Computed values

At the DFT-HSE06 level, Li6MgMoO6F2 (Immm) shows a computed energy gap of 3.73 eV. At the DFT-r2SCAN level, ThSn2O4 (I4/mmm) shows a computed energy gap of 1.64 eV. At the DFT-r2SCAN level, Rb2SbCl6 (P4/mmm) shows a computed energy gap of 0.00 eV. In the lab, LaF3 (P-3c1) shows a band gap of 11.2 eV (at an unstated temperature). At the DFT-HSE06 level, LaF3 (Pnma) shows a computed energy gap of 9.74 eV. At the HSEsol level, HfGeCl8 (P-1) shows a computed energy gap of 5.48 eV. According to DFT-HSE06, CsRb2(BF4)F2 (P-4m2) has a computed energy gap of 5.93 eV. According to DFT-HSE06, Tl3OI (R-3m) has a computed energy gap of 1.55 eV. According to DFT-HSE06, Rb2InGaF6 (Fm-3m) has a computed energy gap of 4.38 eV. According to DFT-r2SCAN, YMnFeO4 (C2/m) has a computed energy gap of 0.43 eV. At the DFT-HSE06 level, LaIrSb (Pnma) shows a computed energy gap of 0.00 eV. At the DFT-r2SCAN level, CsZn4SbAs2 (P4/mmm) shows a computed energy gap of 0.00 eV. According to DFT-r2SCAN, WO2Cl (C2/m) has a computed energy gap of 0.51 eV. According to DFT-HSE06, LiLu2SbO6 (P21/c) has a computed energy gap of 5.84 eV. According to G0W0 with spin-orbit coupling, Cs2NaLuI6 (Fm-3m) has a computed energy gap of 5.52 eV. According to HSEsol, SrLu2ZnO5 (P3m1) has a computed energy gap of 4.05 eV. According to DFT-HSE06, half-Heusler NbRuSb (F-43m) has a computed energy gap of 1.02 eV. At the DFT-PBE level, ScMn3FeIr5 (I41md) shows a computed energy gap of 0.00 eV. According to DFT-HSE06, Ba2LaSbO6 (Fm-3m) has a computed energy gap of 5.83 eV. According to DFT-r2SCAN, RuBeP (F-43m) has a computed energy gap of 0.00 eV. According to DFT-HSE06, PtAu2I2Cl2 (P-1) has a computed energy gap of 2.44 eV. According to DFT-HSE06, Ba2Mo2O7Br2 (C2/m) has a computed energy gap of 0.47 eV. At the DFT-r2SCAN level, Ti5RhSb3 (P63/mcm) shows a computed energy gap of 0.00 eV. According to DFT-HSE06, BaSr2MgSi2O8 (P-3m1) has a computed energy gap of 6.66 eV. According to DFT-HSE06, Ga2TiBr6 (P63mc) has a computed energy gap of 2.34 eV.